Simulation summary

PW91 run on MoS2, sheet finished: VBM depth below vacuum = 6.02 eV
r²SCAN+rVV10 run on IrSrO₃ (Cmcm, no. 63), Va_Sr[0] defect, 30-site supercell, all Δμ = 0 relative to the elemental phases (remark: doubtful: it includes the strain energy of another functional's geometry) finished: E_form = 6.66 eV
PBE run on Zn₅CdO₆ (P3m1, no. 156), Va_O[0] defect (site 6 of 6), 36-site supercell, all Δμ = 0 relative to the elemental phases finished: E_form = 3.79 eV
PBE run on FeMnGe₄, (100) slab, about 9 Å thick, with lead in place of the outermost germanium finished: mean density of states in a window of roughly ±0.2 eV centred on E_F = 0.764 states/eV per atom, spin polarization near E_F = -27.65 %, largest atomic spin magnetic moment = 2.610 μ_B
MACE-MPA-0 (machine-learned potential) run on Cu₂CeSiGe(100) (I4mm, no. 107), film thickness 4.1 Å finished: E_surf = 1.29 J/m2
Stillinger-Weber (force field) run on ordered Cd₀.₂Zn₀.₈Te₀.₁S₀.₅Se₀.₄ (Pm, no. 6) finished: bulk modulus B = 76 GPa
rev-vdW-DF2 run on orthorhombic GeS (Pnma, no. 62), two-dimensional structure, 2-layer slab finished: theoretical smallest valence-to-conduction band gap at the same k-point = 1.402 eV; vs measured: bulk GeS (Pnma): smallest direct gap 1.6 eV (single crystal, room-temperature absorption)
PBEsol run on Th₃B₂C₃(110) (P2/m, no. 10), film thickness 5.2 Å finished: mean density of states in a window of roughly ±0.2 eV centred on E_F = 0.330 states/eV per atom
PBE run on V₄SrCs₂O₁₂ (P4/mmm, no. 123), Va_V[0] defect, 38-atom supercell finished: mean radial shift ⟨Δr⟩ of the defect's first neighbours (negative if inward) = -0.099 Å, largest host-atom relaxation distance = 0.767 Å
HSE06+D3(BJ) run on ordered Zr₀.₂₅Hf₀.₇₅O₂ (P2/m, no. 10) finished: theoretical largest spacing between adjacent energy levels near the Fermi level = 5.437 eV, theoretical energy separation between the highest filled and lowest empty states = 5.437 eV
PET-OMat-S (machine-learned potential) run on 2H-LiNbS2 (P63/mmc) finished: atomic volume = 16.0 Å^3/atom; vs measured: volume 15.49 Å³/atom (diffraction)
HSE06@PBE run on β-Ga₂O₃(100), film thickness 11.8 Å finished: theoretical smallest valence-to-conduction band gap at the same k-point = 4.194 eV; vs measured: bulk Ga2O3 (β, C2/m): smallest direct gap 4.9 eV (ARPES)
PBEsol run on Co₂ZnS₄ (I4₁/amd, no. 141), Sb_Zn defect, 1-in-4 replacement finished: substitution energy E_sub = 2.40 eV
PBE run on PbGe3STe3 (Pm) finished: hole conductivity effective mass (directional harmonic mean) = 0.762 m_0
LDA run on ZnCo₂Fe (P4/mmm, no. 123) finished: mean density of states in a window of roughly ±0.2 eV centred on E_F = 0.853 states/eV per atom, mean Fermi speed = 2.677 10⁵ m/s, spin polarization near E_F = -53.41 %, largest atomic spin magnetic moment = 2.790 μ_B
PBE run on Al₂CdSe₄ (C2, no. 5) finished: theoretical band gap = 2.11 eV; vs measured: Al2CdSe4 (I-4): band gap 3.08 eV (13 K, optical energy gap)
LDA run on Mg2GeSiO6 (R3), Sn substituting for Mg (site 2 of 2), 1 in 8 finished: a-axis length = 4.876 Å, unit-cell parameter c = 13.79 Å, mean dopant–neighbour distance over the 6 closest atoms = 2.323 Å, atomic volume change ΔΩ/Ω_0 = 4.576 %
PBE+D3(BJ) run on BiTaSe4 (Cm) finished: mean density of states in a window of roughly ±0.2 eV centred on E_F = 0.340 states/eV per atom
HSE06@PBE run on Li2TeO3 (C2/c), sheet, 2 layers finished: E_vac − E_CBM = 1.82 eV
r2SCAN run on ordered Ta₀.₅Nb₀.₅WO₄ (Cmm2, no. 35) finished: mean density of states in a window of roughly ±0.4 eV centred on E_F = 0.338 states/eV per atom
PBEsol run on CoPt2CuAl8 (Cmmm) finished: mean density of states in a window of roughly ±0.4 eV centred on E_F = 0.443 states/eV per atom
PBE run on ordered Sn₀.₂Si₀.₈C (P3m1, no. 156), In_Sn defect, 1-in-4 replacement (remark: doubtful: it includes the strain energy of another functional's geometry) finished: substitution energy E_sub = 0.66 eV
PBEsol run on cubic CdTe(110), film thickness 4.6 Å finished: VBM depth below vacuum = 5.37 eV; vs measured: ionisation energy 5.8 eV ((110) face)
HSEsol run on Al5P3As2 (Imm2), (100) surface, 3.9 Å film finished: theoretical smallest valence-to-conduction band gap at the same k-point = 2.859 eV